DFT results

| Compound | Space group | System | lab value | Theory | Remark | Result |
|---|---|---|---|---|---|---|
| tetragonal Al8CoY2 | P4/mmm, tetragonal | - | - | r²SCAN+rVV10 | without LO-TO splitting | highest zone-center phonon 401 cm-1 |
| tetragonal ordered Ba0.5Sr0.5HfO3 | P4/mmm, tetragonal | - | - | DFT-PBEsol | - | lattice constant a 5.835 Å; lattice constant c 4.124 Å; density 8.018 g/cm³; mean distance to the nearest neighbour 2.232 Å; shortest distance from Sr to its first shell of neighbours 2.899 Å; longest distance from Sr to its first shell of neighbours 2.918 Å |
| rhombohedral LaNd | R-3m, rhombohedral | - | - | DFT-PBE | - | lattice constant a 3.682 Å; lattice constant c 18.15 Å; density 6.622 g/cm³; mean distance to the nearest neighbour 3.682 Å; shortest distance from La to its first shell of neighbours 3.682 Å; longest distance from La to its first shell of neighbours 3.697 Å |
| trigonal ordered Sn0.5Ge0.5 | P-3m1, trigonal | - | - | DFT (LDA) | - | density of states within about 0.2 eV of the Fermi level 0.227 states/eV per atom; mean Fermi velocity 4.603 10⁵ m/s |
| Pd3Sn | P-6m2 | +1.2% biaxial strain in the (0001) plane | - | DFT (LDA) | doubtful | density of states within about 0.2 eV of the Fermi level 0.699 states/eV per atom |
| trigonal ZrLi2F6 | P-31m, trigonal | - | - | DFT-PBEsol | - | lowest optical phonon at the zone centre (negative if imaginary) 161.2 cm⁻¹; mean electronic relative permittivity 2.376; long-wavelength refractive index (mean over directions) 1.542; birefringence (extraordinary less ordinary index) 0.011 |
| CsNbF6 | R-3 | - | a = 7.866, c = 8.162 Å (diffraction) | DFT-PBE | - | density 3.453 g/cm³; mean distance to the nearest neighbour 2.080 Å; lattice constant a 8.181 Å; mean distance from the Nb site to its 6 nearest neighbours 1.919 Å |
| monoclinic CdSbS2Br | C2/m, monoclinic | +1.5% [100] uniaxial strain | - | PET-MAD-S 1.6 (machine-learned potential) | - | energy relative to the unstrained cell 0.692 meV/atom; uniaxial stress, positive in tension 0.577 GPa |